rVV10 gives CrNbS₄ [P-6m2] (at a pressure of 4 GPa) (remark: doubtful; without LO-TO splitting) a top optical phonon of 444 cm-1.
SevenNet-0 (machine-learned potential) predicts that Lu₂NbO₈V [I-4] (remark: without LO-TO splitting) has a top optical phonon of 779 cm-1.
MACE-MPA-0 (machine-learned potential) predicts that CSiTiW [R3m] (remark: without LO-TO splitting) has a top optical phonon of 564 cm-1.
PET-MAD-S 1.6 (machine-learned potential) predicts that W3Mo2Si10 [Fmmm] (remark: without LO-TO splitting) has a top optical phonon of 443 cm-1.
PET-OMat-S (machine-learned potential) predicts that BrCl₂CsPb [P4/mmm] (remark: without LO-TO splitting) has a top optical phonon of 103 cm-1.
PET-OMat-S (machine-learned potential) predicts that ordered Ta₀.₅Nb₀.₅W [F-43m] (remark: without LO-TO splitting) has a top optical phonon of 224 cm-1.
DFT (LDA) predicts that beta-N₂SZr₂ ([1-100], [11-20] shear strain component = +2.25%) (remark: without LO-TO splitting) has a top optical phonon of 643 cm-1.
DFT-PBE predicts that ordered Mg₀.₅Zn₀.₅O [P3m1] (remark: without LO-TO splitting) has a top optical phonon of 516 cm-1.
Experimentally, CdS (F-43m) has a highest zone-centre phonon of 246 cm⁻¹ (film, 4.1 nm, 100 K, in situ resonant Raman). Stillinger-Weber (force field) predicts that CdS [P63mc] (on the lattice of CdSe) (remark: without LO-TO splitting) has a top optical phonon of 349 cm-1.
SevenNet-l3i5 (machine-learned potential) predicts that ordered Sn₀.₅Ge₀.₂₅Si₀.₂₅O₂ [Pm] (remark: without LO-TO splitting) has a top optical phonon of 805 cm-1.
GFN1-xTB (tight binding) gives Ga5AlP4As2 [Cm] (remark: without LO-TO splitting) a top optical phonon of 381 cm-1.
DFT-PBE gives α-Ti (remark: without LO-TO splitting) a top optical phonon of 181 cm-1.
PET-MAD-S 1.6 (machine-learned potential) gives H₂HfO₆W [R-3] (remark: without LO-TO splitting) a top optical phonon of 1334 cm-1.
PBE+D3(BJ) predicts that ordered In₀.₂₅Ga₀.₇₅Se [P3m1] (remark: without LO-TO splitting) has a top optical phonon of 296 cm-1.
PET-OMAD-S (machine-learned potential) gives BaGeSi [R3m] (remark: without LO-TO splitting) a top optical phonon of 291 cm-1.
DFT-r2SCAN predicts that alpha-Zr [P6₃/mmc] (remark: without LO-TO splitting) has a top optical phonon of 144 cm-1.